Simulation summary

Task: estimate the HSE06@PBE result for m-lithium zirconium oxide(010) surface (13.6 Å slab).
Answer: theoretical energy gap 4.84 eV
Experiment gives bulk Li2ZrO3 (C2/c) a smallest direct gap of 5.5 eV (powder, UV-vis diffuse reflectance).